Simulation summary

Compound & Space group & Functional & Result & lab value \\
\hline
LaRu₂Ge₂ & I4/mmm, #139 & DFT (PBE) & theoretical band gap 0.00 eV & - \\
rutile-type magnesium dihydride & - & DFT-LDA & volume 9.7 Å³ per atom & volume = 10.27 Å³/atom (diffraction) \\